When CuGaO2 (delafossite, R-3m) is measured, the bulk modulus is 202 GPa (powder). DFT (PBEsol) predicts that 2H-CuGaO2 (P63/mmc) has a bulk elastic modulus of 168 GPa.

DFT (PBEsol) predicts that Ti<sub>6</sub>TaAlC<sub>4</sub> (titanium tantalum aluminum carbide) (P-6m2, hexagonal) has a bulk elastic modulus of 179 GPa.

PET-OMAD-S (machine-learned potential) gives Hf<sub>2</sub>MoN<sub>3</sub> (hafnium molybdenum nitride) (Immm, orthorhombic) a bulk elastic modulus of 254 GPa.

DFT (PBEsol) gives Sc<sub>4</sub>Ni<sub>3</sub>PtSb<sub>4</sub> (scandium nickel platinum antimonide) (P-43m, cubic) a bulk elastic modulus of 117 GPa.

PET-OMat-S (machine-learned potential) gives BeHg2Zn2Te5 (R3m) a bulk elastic modulus of 40 GPa.

SevenNet-0 (machine-learned potential) gives InBPSb (R3m, rhombohedral) (remark: doubtful: it relaxed to a cell whose proportions differ from the given one's by over 8%) a bulk elastic modulus of 42 GPa.

DFT (PBEsol) predicts that YPdAlSi<sub>2</sub> (yttrium palladium aluminum silicide) (I-4m2, tetragonal) has a bulk elastic modulus of 125 GPa.

PET-OMat-S (machine-learned potential) predicts that intermetallic HfScIn (P4/nmm, tetragonal) has a bulk elastic modulus of 74 GPa.

DFT (PBEsol) predicts that In3AlAs3Sb (Pmm2) has a bulk elastic modulus of 55 GPa.

Stillinger-Weber (force field) gives Hg4Zn4Se3S5 (P1) a bulk elastic modulus of 70 GPa.

MACE-MPA-0 (machine-learned potential) predicts that CdHgSeTe (Pm, monoclinic) has a bulk elastic modulus of 36 GPa.

PET-MAD-S 1.6 (machine-learned potential) predicts that intermetallic Nb<sub>2</sub>GaAl<sub>3</sub> (R-3m, rhombohedral) has a bulk elastic modulus of 143 GPa.

r2SCAN meta-GGA gives LiHgBiF<sub>6</sub> (lithium mercury bismuth fluoride) (P3, trigonal) a bulk elastic modulus of 74 GPa.

PET-OMAD-S (machine-learned potential) gives HgCd<sub>2</sub>S<sub>3</sub> (mercury cadmium sulfide) (I-4m2, tetragonal) a bulk elastic modulus of 60 GPa.

PET-MAD-S 1.6 (machine-learned potential) predicts that HfNbCS (P-6m2, hexagonal) has a bulk elastic modulus of 171 GPa.

r2SCAN meta-GGA predicts that intermetallic MgPtIn (F-43m, cubic) has a bulk elastic modulus of 94 GPa.